DFT results

When monoclinic V$_{2}$Ti$_{2}$Si$_{3}$Ge [Pm] (+2.4% uniaxial strain along [100]) is calculated with rSCAN, the theoretical band-gap energy is 0.0 eV.

Experimentally, CuCrS2 (R3m) has a band gap of 0.83 eV (nanostructure, UV-vis-NIR absorption). When rhombohedral copper chromium disulfide [R$\bar{3}$m] is calculated with PBEsol, the theoretical band-gap energy is 0.6 eV.

In the lab, unstrained Sb2O3 (Pccn) shows a band gap of 3.32 eV (powder, UV-Vis diffuse reflectance). When orthorhombic antimony trioxide [Pccn] (+1.5% biaxial strain in the (001) plane) is calculated with HSE06@PBE, the theoretical band-gap energy is 3.0 eV.

We ran PBEsol on La4Y2O9 [R3] (-1% biaxial strain in the (0001) plane) and found that its theoretical band-gap energy is 4.0 eV.